| formula | space group | experimental value | theory | result |
|---|---|---|---|---|
| RbC4O4N3H2 | P21/c | - | HSE | calculated minimum direct band gap 5.11 eV |
| Mg2TaN3 | Cmc21 | - | HSE | calculated minimum direct band gap 4.33 eV |
| InAsS4 | I-4 | - | HSEsol | calculated minimum direct band gap 3.38 eV; calculated electronic band gap E$_g$ with SOC included 2.97 eV; D$_{calc}$ 3.46 g/cm³; energy above the convex hull of competing phases 75 meV per atom |
| chalcopyrite BeGeN$_2$ | - | BeGeN2 (Pmc21): band gap = 4.9 eV (powder, diffuse reflectance) | HSE | calculated minimum direct band gap 4.52 eV |